DFT results

Within GW (G₀W₀@PBEsol), In2AlN3 in P-3m1 (+4.5% shear strain between [0001] and [11-20]) is found to have a calculated smallest direct gap of 1.954 eV. tetragonal B2AsSb in No. 115 was studied in r²SCAN, where its calculated smallest direct gap equals 1.016 eV. tetragonal SnSi5 in No. 119 ((001)-plane biaxial strain: -1.5%) was studied in LAK, where its calculated smallest direct gap equals 0.837 eV. Within HSE06@PBE, trigonal Hf2N2S in No. 164 is found to have a calculated smallest direct gap of 3.078 eV. Within PBE0, diamond (C) (+1.6% strain along the [001] axis, no transverse cell relaxation) is found to have a calculated smallest direct gap of 7.555 eV. In experiments on unstrained C (diamond, Fd-3m), the smallest direct gap is 7.12 eV (natural diamond, onset of direct absorption, optical absorption). HgF2 in Fm-3m was studied in SCAN, where its calculated smallest direct gap equals 1.314 eV. NiTiGe half-Heusler was studied in GGA-PBEsol, where its calculated smallest direct gap equals 1.355 eV. dolomite CaMgC2O6 in R-3 was studied in revPBE, where its calculated smallest direct gap equals 5.565 eV. Within GW (G₀W₀@PBE), zinc-blende AlP (pressure: 6 GPa) is found to have a calculated smallest direct gap of 4.525 eV. Experimentally, AlP (F-43m) at ambient pressure has a smallest direct gap of 3.62 eV. Within HSE, wurtzite ZnO in No. 186 ((0001)-plane biaxial strain: +2%) is found to have a calculated smallest direct gap of 2.518 eV. Experiment gives unstrained ZnO (wurtzite, P63mc) a band gap of 3.37 eV. trigonal InSc2N3 in No. 164 was studied in HSEsol, where its calculated smallest direct gap equals 3.292 eV. tetragonal GeO2 ((001)-plane biaxial strain: +1.5%) was studied in r²SCAN, where its calculated smallest direct gap equals 2.144 eV. Measurements on unstrained GeO2 (rutile, P42/mnm) find a band gap of 4.6 eV (single crystal, spectroscopic ellipsometry). Within HSE06@PBE, InAlP2 in P3m1 (on the lattice of GaAlP2) is found to have a calculated smallest direct gap of 2.777 eV. Experiment gives In0.5Al0.5P (zincblende random alloy, F-43m) a smallest direct gap of 2.6 eV (film, low-temperature optical absorption). zinc-blende BeTe was studied in GLLB-SC, where its calculated smallest direct gap equals 4.853 eV. As measured, BeTe (F-43m) has a smallest direct gap of 4.1 eV (zinc blende, 300 K, optical reflection). Within PBEsol+SOC, zinc-blende ZnSe in F-43m (at 2 GPa) is found to have a calculated smallest direct gap of 1.219 eV. Measurements on ZnSe (F-43m) find a band gap of 2.7 eV (p-type). Within GGA-PBEsol, hexagonal LiI in No. 186 is found to have a calculated smallest direct gap of 4.314 eV. In experiments on LiI (P63mc), the optical gap is 6.12 eV (film, exciton spectrum). Within HSE06@PBE, α-B ((10-10)-plane biaxial strain: -2.4%) is found to have a calculated smallest direct gap of 2.267 eV. When B (amorphous) is measured, the smallest direct gap is 1.38 eV (film, from spectral dependence of imaginary permittivity, optical constants). rhombohedral GeSiC2 in No. 160 ((0001)-plane biaxial strain: +1.6%) was studied in PBE0@PBE, where its calculated smallest direct gap equals 3.600 eV. rhombohedral MgGeN2 in No. 160 ((0001)-plane biaxial strain: -2.4%) was studied in GGA-PBEsol, where its calculated smallest direct gap equals 0.466 eV. Experiment gives MgGeN2 (Pna21) a band gap of 4.28 eV (film, optical transmittance). Within LDA, β-SrCN2 is found to have a calculated smallest direct gap of 3.889 eV. trigonal Zn2MgSe2Te in No. 156 was studied in PBE0, where its calculated smallest direct gap equals 2.531 eV. half-Heusler ZnLiP (-1% axial strain in the [001] direction) was studied in GGA-PBEsol, where its calculated smallest direct gap equals 1.591 eV. cubic CaH2 in No. 225 was studied in PBE+SOC (remark: doubtful: the gap is so narrow that the bands may be crossed or inverted), where its calculated smallest direct gap equals 2.912 eV. Within GGA-PBEsol, c-BN (pressure: 20 GPa) is found to have a calculated smallest direct gap of 9.013 eV. As measured, BN (hexagonal (layered), P63/mmc) has a smallest direct gap of 6.42 eV (film, 300 K, photocurrent excitation spectroscopy). Within GGA-PBE, rhombohedral ZnSiN2 in No. 166 is found to have a calculated smallest direct gap of 2.867 eV. Within GGA-PBEsol, α-AlF3 in No. 167 ((0001)-plane biaxial strain: +1.5%) is found to have a calculated smallest direct gap of 7.672 eV. In experiments on unstrained AlF3 (R-3c), the band gap is 11.0 eV (approximate value). Within HSE06@PBE, Ca3PCl3 perovskite ((001)-plane biaxial strain: -1.5%) is found to have a calculated smallest direct gap of 2.771 eV. Within AM05, 2H-GeC is found to have a calculated smallest direct gap of 2.850 eV. Within r²SCAN, zinc-blende GaAs in F-43m (at 6 GPa) is found to have a calculated smallest direct gap of 1.508 eV. As measured, GaAs (cubic, F-43m) at ambient pressure has a band gap of 1.42 eV (direct). Within r²SCAN0, BeZnS2 in P-4m2 (+1% uniaxial strain along [100]) is found to have a calculated smallest direct gap of 5.080 eV. Within PBE0, rhombohedral TiSiC2 in No. 160 ((0001)-plane biaxial strain: +2%) is found to have a calculated smallest direct gap of 3.001 eV. Within PBE0@PBE, orthorhombic CaCl2 in No. 58 is found to have a calculated smallest direct gap of 8.019 eV. In experiments on it, the band gap is 10.5 eV (single crystal, XPS and quantum yield).